DFT results

InGa3P4 (space group P3m1) | TPSS | theoretical minimum direct band gap 0.940 eV
LiCuIn2Se4 (space group I-4) | PBE (remark: doubtful: it includes the strain energy of another functional's geometry) | E_form -0.64 eV/atom
ZrTiGe2 (space group Pmmn) | SCAN (remark: doubtful: it includes the strain energy of another functional's geometry) | E_form -0.61 eV/atom
Mg2TlAlCl8 (space group Cmmm) | PBEsol | longest Cl–neighbour distance in the first coordination sphere 2.423 Å
Zr2SSe3, isolated sheet | PBE | theoretical band-gap energy 0.54 eV
cubic Laves phase LaNi2, -0.5% biaxial strain in the (110) plane | PBE | electronic DOS in a window of about ±0.2 eV centered on the Fermi energy 0.602 states/eV per atom | strain energy E_s 0.412 meV/atom | average in-plane stress (tensile positive) -0.688 GPa
pyrochlore lanthanum dititanate (space group Fd-3m), +1.5% uniaxial strain along [110], other dimensions held | LDA | strain energy E_s 2.902 meV/atom | uniaxial stress (tension positive) 4.869 GPa
OsPt2 (space group Immm) | PET-OMat-S (machine-learned potential) | E_form 0.13 eV/atom
MgCdZnSe3 (space group P3m1), on the lattice of MgCdZnS3 | PBE | electron effective mass m* 0.13 m0
ThAu (space group Cmcm) | r2SCAN+SOC | electronic DOS in a window of about ±0.2 eV centered on the Fermi energy 1.001 states/eV per atom | mean Fermi velocity ⟨v_F⟩ 3.214 10⁵ m/s
TiSiO4 (space group F-43m) | PET-MAD-S 1.6 (machine-learned potential) | shear modulus (VRH average) 25.22 GPa | Hill-averaged Young's modulus 70.35 GPa | elastic constant C11 132.4 GPa | elastic constant C12 100.8 GPa | elastic constant C44 34.52 GPa
Ag2CuSn (space group P21/m) | PET-OMat-S (machine-learned potential) | shear modulus (VRH average) 18.78 GPa | Hill-averaged Young's modulus 52.40 GPa
WZrSi2 (space group Pmc21) | PBE | theoretical band-gap energy 0.00 eV
β-molybdenum disilicide (space group P6222), +0.8% uniaxial strain along [1-100] | PBEsol (remark: without LO-TO splitting) | maximum zone-center phonon frequency (no LO-TO splitting) 416 cm^-1 [experiment: unstrained MoSi2 (I4/mmm): highest zone-centre phonon = 440 cm⁻¹ (Raman scattering)]
PtS (space group P42/mmc), +3% biaxial strain in the (100) plane | GFN1-xTB (tight binding) (remark: without LO-TO splitting) | maximum zone-center phonon frequency (no LO-TO splitting) 352 cm^-1
fluorite-type lead fluoride | WC+SOC | electron effective mass m* 0.74 m0
ZrCl4 (space group P2/c), at 1.5 GPa | LDA | V/N 23.2 Å³ per atom [experiment: ZrCl4 (P2/c) at ambient pressure: volume = 27.82 Å³/atom (diffraction)]
CaCuOTe (space group Pmmm) | PBEsol | electronic DOS in a window of about ±0.2 eV centered on the Fermi energy 0.437 states/eV per atom | mean Fermi velocity ⟨v_F⟩ 3.961 10⁵ m/s
Nb2CN (space group P3m1), -3% uniaxial strain along [1-100] | r²SCAN | electronic DOS in a window of about ±0.2 eV centered on the Fermi energy 0.604 states/eV per atom
Fe9NiPd2 (space group P4/mmm) | AM05 (remark: doubtful: it includes the strain energy of another functional's geometry) | E_form 0.08 eV/atom
CdZn2Se3 (space group Cm), Imm2 order | Stillinger-Weber (force field) | V/N 24.3 Å³ per atom
TiGe2O6 (space group C222) | rigid-ion Morse (force field) | V/N 17.8 Å³ per atom
CuInSn2P4 (space group I-4) | PBEsol | lattice constant a 5.694 Å | c-axis lattice parameter 11.38 Å | density 4.856 g/cm^3 | average distance from each atom to its closest neighbor 2.372 Å | minimum first-shell coordination distance d_min of P 2.274 Å | longest P–neighbour distance in the first coordination sphere 2.546 Å
Co3Ni5Si3Ge (space group Pm), +2.25% shear strain between [001] and [100] | PET-OMat-S (machine-learned potential) | strain energy E_s 1.146 meV/atom | shearing stress (τ) 1.453 GPa
TiWO5 (space group Pmn21), +0.75% shear strain between [010] and [100] | r²SCAN | average distance from each atom to its closest neighbor 1.809 Å | minimum first-shell coordination distance d_min of Ti 1.704 Å | longest Ti–neighbour distance in the first coordination sphere 1.704 Å
CdZnSn4O10 (space group Amm2) | MACE-MPA-0 (machine-learned potential) | shear modulus (VRH average) 44.28 GPa | Hill-averaged Young's modulus 119.4 GPa | Hill-averaged Poisson ratio 0.348 | speed of sound (longitudinal, polycrystalline) 5.632 km/s | aggregate shear-wave velocity V_S 2.721 km/s | elastic-constant Debye temperature T_D 376.9 K
AlN (space group F-43m) | SevenNet-0 (machine-learned potential) | V/N 10.6 Å³ per atom [experiment: AlN (P63mc): volume = 10.43 Å³/atom (diffraction)]
dhcp aluminum (space group P63/mmc), +1% biaxial strain in the (0001) plane | PBEsol | wavenumber of the lowest-lying optical phonon at the Brillouin zone centre (negative if imaginary) 85.23 cm^-1
Zr2Te3 (space group R-3), +0.5% uniaxial strain along [0001] | PBEsol | average lateral strain -0.170 %
MoTi2Se6 (space group C2/m), on the lattice of MoSn2Se6 | LDA | electronic DOS in a window of about ±0.2 eV centered on the Fermi energy 0.599 states/eV per atom | spin polarisation of the electronic states near the Fermi level 59.80 % | largest local spin magnetic moment μ_spin 1.581 μB
TaWSe2Te2 (space group P-6m2), +1.5% biaxial strain in the (0001) plane, other dimensions held | LDA | electronic DOS in a window of about ±0.2 eV centered on the Fermi energy 0.783 states/eV per atom
CdZnS2 (space group P3m1) | GW (G₀W₀@PBE) | theoretical minimum direct band gap 2.416 eV